Benchmark for Cs2MoO4 (Pnma)

Volume
- calculated, r²SCAN: 27.1 Å³/atom
- experiment: 23.15 Å³/atom (diffraction)

Density
- calculated, r²SCAN: 3.73 g/cm³
- experiment: 4.36 g/cm³ (orthorhombic, ceramic, 298 K, theoretical density from X-ray lattice parameters, powder XRD)
- experiment: 4.38 g/cm³ (orthorhombic, 298 K)

Formation energy
- calculated, r²SCAN: -2.258 eV/atom
- experiment: -1514 kJ/mol, or -2.242 eV/atom (formation enthalpy, 298.15 K, solution calorimetry)